At the DFT-PBEsol level, FeCo2 (space group C2/m) shows an electronic DOS in a window of about ±0.2 eV centered on the Fermi energy of 1.012 states/eV per atom, a spin polarization P close to the Fermi level of -54.40 % and a largest local spin magnetic moment μ_spin of 2.464 μB.
According to HSE06+D4, carbon (space group Fd-3m) has a computed minimum vertical band gap of 6.960 eV. Experimentally, it has a smallest direct gap of 7.06 eV (extrapolated to 0 K, by spectroscopic ellipsometry, on type IIa diamond, or 7.14 eV by another analysis of the spectra).
According to CHGNet 0.3.0 (machine-learned potential), ZrTi2N3 (space group C2/m) (under biaxial strain of +1.2% in the (010) plane) has an E_strain of 2.545 meV atom⁻¹ and a mean in-plane stress (negative in compression) of 3.180 GPa.
According to DFT (r2SCAN), LaFe3B4O12 (space group R32) (under biaxial strain of -0.75% in the (0001) plane) (remark: not the ground state) has a volume per atom of 10.2 Å^3/atom. When unstrained LaFe3B4O12 (R32) is measured, the volume is 10.09 Å³/atom (diffraction).
According to GLLB-SC, zirconia (space group P42/nmc) (shear strain of +2.25% between the [110] and [001] directions) has an electron band mass of 1.03 m0.
At the PBE+D3 level, InBNP (space group P3m1) shows a ΔH_f of 0.36 eV atom⁻¹.
At the RPBE level, TlScS2 (space group P63/mmc) (under biaxial strain of -1% in the (0001) plane) shows a volume per atom of 24.2 Å^3/atom.
According to DFT-PBE, Li2CoMn3O8 (space group R-3m) (+1% uniaxial strain along [11-20]) has a magnetic moment of 0.57 μB per atom.
According to MACE-MPA-0 (machine-learned potential), RhNi2Cu (space group Cmmm) has a modulus of rigidity (Hill average) of 89.89 GPa, a polycrystalline Young's modulus (Hill) of 233.9 GPa, a Poisson's ratio (Voigt–Reuss–Hill average) of 0.301, a v_L (polycrystal) of 5.711 km/s, a polycrystalline shear wave velocity of 3.048 km/s and a Debye temperature from elastic constants of 440.6 K.
According to DFT (r2SCAN), Hf2ZrSiO8 (space group I-4m2) has a ρ_calc of 6.987 g/cm^3, a mean nearest-neighbour distance of 1.839 Å, a unit-cell edge length a of 6.692 Å, a cell length c of 6.414 Å and a mean distance between the zirconium site and the 4 closest atoms of 1.930 Å.
At the MACE-MPA-0+D3(BJ) (machine-learned potential) level, AsTaO4 (space group Cmmm) shows a ΔH_f of -2.15 eV atom⁻¹.
At the PBE+U level, Mn3Zn5O8 (space group Cm) shows a ΔH_f of -1.84 eV atom⁻¹.
According to PET-OMAD-S+D3(BJ) (machine-learned potential), MgCd5S6 (space group P3m1) (at the lattice parameters of MgCd5Se6) (remark: without LO-TO splitting) has a highest phonon wavenumber at q = 0 (without LO–TO splitting) of 317 cm-1.
According to DFT-PBE, RuCoNi2Si8 (space group P2/m) (under biaxial strain of -3% in the (001) plane) has a computed E_g of 0.00 eV.
According to DFT-PBE, Ca8ZnCuO10 (space group R-3m) has a volume per atom of 13.2 Å^3/atom.
At the PET-OMAD-S (machine-learned potential) level, Sc5N4P (space group C2/m) (-0.5% [010] uniaxial strain) shows an E_strain of 0.267 meV atom⁻¹ and a tension-positive uniaxial stress of -1.296 GPa.
According to revPBE, CeRh2P2 (space group P4/nmm) has an electronic DOS in a window of about ±0.2 eV centered on the Fermi energy of 0.969 states/eV per atom.
At the DFT-PBE level, GdRuNiSi2 (space group I-4m2) (+1.5% [001] uniaxial strain) shows an electronic DOS in a window of about ±0.2 eV centered on the Fermi energy of 0.500 states/eV per atom, a spin polarization P close to the Fermi level of 0.50 %, a largest local spin magnetic moment μ_spin of 6.802 μB, an E_strain of 1.854 meV atom⁻¹ and a tension-positive uniaxial stress of 2.526 GPa.
At the DFT (r2SCAN) level, kieserite-type H2FeSO5 (shear strain of +2.25% between the [100] and [010] directions) (remark: not the ground state) shows a magnetic moment of 0.44 μB per atom.
According to DFT-PBEsol, ordered Sn0.0625Si0.9375 (space group Amm2) has a ρ_calc of 2.687 g/cm^3, a mean nearest-neighbour distance of 2.367 Å, a unit-cell edge length a of 3.894 Å, a cell parameter along the b axis of 7.792 Å, a cell length c of 21.99 Å and a mean distance between the tin site and the 4 closest atoms of 2.531 Å.
At the MACE-MPA-0 (machine-learned potential) level, TaNbW2 (space group P2/m) (-3% uniaxial strain along [010]) shows a volume per atom of 16.9 Å^3/atom.
According to DFT-PBE, a 2D sheet of cadmium iodide has a unit-cell edge length a of 4.326 Å, a mean nearest-neighbour distance of 3.032 Å and a z_max − z_min of the atomic positions of 3.437 Å.
At the DFT-PBEsol level, CuAu-ordered Ga0.5Al0.5N (space group P-4m2) (-2% [001] uniaxial strain) shows an E_strain of 2.234 meV atom⁻¹ and a tension-positive uniaxial stress of -3.134 GPa.
At the DFT (LDA) level, Hf3Ge3N8 (space group P-6) shows a harmonic mean of the directional hole effective masses of 1.224 m0.